DFT results

We ran r²SCAN on cupric oxide (Cmce, orthorhombic) (+0.5% strain applied along the [100] axis) and found that its atomic volume is 10.3 Å3/atom. In the lab, unstrained CuO (C2/c) shows a volume of 10.11 Å³/atom (diffraction).
When TaTcIrAl (P4̄3m, cubic) is calculated with GGA-PBEsol, the E_f is -0.68 eV per atom.
We ran r2SCAN+rVV10 on Cr₂OSBr₂ (Pmmn, orthorhombic) and found that its a-axis lattice constant is 3.378 Å, its b lattice parameter is 4.447 Å, its unit cell dimension c is 16.13 Å, its mass per unit volume is 4.274 g/cm³, its mean NN distance is 2.283 Å and its shortest Cr–neighbor distance in the first coordination shell is 2.096 Å.
When Ca2CoO3Br (P4/nmm) is calculated with rVV10 (remark: without LO-TO splitting), the maximum zone-center phonon frequency (no LO-TO splitting) is 677 1/cm.
We ran GGA-PBEsol on MnFe4Co2Pd (P4/mmm) and found that its density of states within about 0.4 eV of the Fermi energy is 1.067 states/eV per atom, its spin polarisation near the Fermi level is -25.75 %, its highest Gamma-point phonon wavenumber of the calculated cell is 325.2 1/cm, its maximum local spin moment is 2.745 μ_B and its energy relative to the ordered I4/mmm structure is 7.550 meV/atom.
When h-boron nitride (P6₃/mmc, hexagonal) (-1.5% biaxial strain parallel to (0001)) is calculated with GFN1-xTB (tight binding), the calculated minimum direct band gap is 3.487 eV. As measured, BN (hexagonal (layered), P63/mmc) has a smallest direct gap of 6.42 eV (film, 300 K, photocurrent excitation spectroscopy).
We ran SevenNet-0 (machine-learned potential) on MnFe₅Pt₆ (Cmmm, orthorhombic) (remark: not the ground state) and found that its bulk elastic modulus is 119 GPa.
When Sn3SeTe2 (P-3m1) (-0.5% uniaxial strain along [0001]) is calculated with LAK, the elastic strain energy is 0.128 meV/atom and the uniaxial normal stress (compression negative) is -0.237 GPa.
When SiSn (I-4m2) is calculated with r²SCAN, the a-axis lattice constant is 5.318 Å, the unit cell dimension c is 3.049 Å, the mass per unit volume is 5.654 g/cm³ and the mean NN distance is 2.766 Å.
We ran GGA-PBEsol on TlPtPO₆ (P312, trigonal) (constrained to the TlPtAsO₆ lattice) and found that its density of states within about 0.2 eV of the Fermi energy is 0.204 states/eV per atom.
When LiCd₂GaS₄ (I4̄, tetragonal) (+1.5% biaxial strain parallel to (001)) is calculated with GLLB-SC, the m_e* is 0.25 mₑ.
We ran r²SCAN on Cd3Se2Te (P3m1) and found that its m_e* is 0.08 mₑ.
We ran vdW-DF-cx on In₂Ga₇ (P3̄1m, trigonal) (remark: doubtful) and found that its density of states within about 0.2 eV of the Fermi energy is 0.328 states/eV per atom.
We ran HSE06+D3(BJ) on C₁₈H₁₂Br₄ (P1̄, triclinic) (under an applied pressure of 8 GPa) and found that its calculated bandgap energy is 1.74 eV.
We ran r²SCAN on ScPd₂Ga₄ (R3̄m, rhombohedral) (+1% strain applied along the [112̄0] axis) and found that its atomic volume is 16.7 Å3/atom.
When CdSbO₂Cl (C2/m, monoclinic) is calculated with r²SCAN (remark: doubtful: the cell is unstable against strain in DFT), the polycrystalline shear modulus in the Voigt-Reuss-Hill approximation is 24.53 GPa, the Hill-averaged Young's modulus is 59.80 GPa, the Poisson's ratio (Voigt–Reuss–Hill average) is 0.219, the longitudinal sound velocity v_l (polycrystalline) is 3.474 km s⁻¹, the polycrystalline transverse sound velocity is 2.084 km s⁻¹ and the θ_D^el is 263.2 K.
We ran r²SCAN on Ti₅Fe₄Au (P4/mmm, tetragonal) and found that its density of states within about 0.2 eV of the Fermi energy is 0.425 states/eV per atom, its polycrystalline shear modulus in the Voigt-Reuss-Hill approximation is 84.20 GPa, its Hill-averaged Young's modulus is 219.9 GPa, its C11 is 343.6 GPa, its C12 is 93.67 GPa and its C13 is 136.5 GPa.
We ran PET-OMat-S (machine-learned potential) on MoCo₅ (Cmmm, orthorhombic) and found that its bulk elastic modulus is 179 GPa.
We ran PET-OMat-S (machine-learned potential) on GaAl₄N₂P₃ (R3m, rhombohedral) and found that its C44 is 43.69 GPa, its Poisson's ratio (Voigt–Reuss–Hill average) is 0.286, its Vickers hardness (empirical model) is 7.270 GPa, its longitudinal sound velocity v_l (polycrystalline) is 7.355 km s⁻¹, its polycrystalline transverse sound velocity is 4.024 km s⁻¹ and its θ_D^el is 522.9 K.
When urea phase IV (CH₄N₂O) is calculated with r2SCAN+D3(BJ) (remark: without LO-TO splitting), the maximum zone-center phonon frequency (no LO-TO splitting) is 3613 1/cm.
When Pt₂Si₃ (P6₃/mmc, hexagonal) (+1% biaxial strain parallel to (101̄0)) is calculated with r²SCAN, the density of states within about 0.2 eV of the Fermi energy is 0.259 states/eV per atom, the elastic strain energy is 2.562 meV/atom and the average in-plane stress (σ_xx + σ_yy)/2 (tensile > 0) is 2.582 GPa.
We ran r2SCAN+D3(BJ) on C₄H₈N₂OS (P2₁/c, monoclinic) (remark: without LO-TO splitting) and found that its maximum zone-center phonon frequency (no LO-TO splitting) is 3519 1/cm.
We ran HSE on Na₄ZnAs₂ (R3̄m, rhombohedral) and found that its a-axis lattice constant is 5.100 Å, its unit cell dimension c is 25.27 Å, its mass per unit volume is 2.688 g/cm³ and its mean NN distance is 2.695 Å.
When KH₂PO₃Se (Cm, monoclinic) ([100], [010] shear strain component = +1.2%) is calculated with PET-OMAD-S (machine-learned potential), the elastic strain energy is 0.136 meV/atom and the τ is 0.244 GPa.
We ran r²SCAN on CrCo (R3̄m, rhombohedral) and found that its mass per unit volume is 8.695 g/cm³, its mean NN distance is 2.453 Å, its a-axis lattice constant is 2.453 Å, its unit cell dimension c is 12.20 Å and its min. NN distance for Co is 2.453 Å.
We ran DD-r2SCANH on C₂I₄O₂Pt₂ (C2/c, monoclinic) and found that its calculated minimum direct band gap is 3.226 eV.
We ran HSE on V2PdCu (P4/mmm) and found that its bulk elastic modulus is 198 GPa.
We ran HSE on Cs₄Au₂PSb (Amm2, orthorhombic) and found that its mass per unit volume is 5.662 g/cm³, its mean NN distance is 3.082 Å, its a-axis lattice constant is 7.092 Å, its b lattice parameter is 11.39 Å, its unit cell dimension c is 7.831 Å and its mean Sb-site bond distance (CN = 2) is 2.679 Å.
We ran DFT-LDA on Bi₃InS₆ (R3m, rhombohedral) and found that its E_f is -0.56 eV per atom.
We ran DFT-LDA on orthorhombic indium vanadate and found that its atomic volume is 13.1 Å3/atom. Experiment gives it a volume of 13.53 Å³/atom (diffraction).
We ran HSE on Ca₅Pb₄Al (P4/mmm, tetragonal) (under an applied pressure of 1 GPa) and found that its atomic volume is 28.5 Å3/atom.
When Mo₂Re₂S₃Te₅ (P3m1, trigonal) is calculated with HSE03, the calculated bandgap energy is 0.00 eV.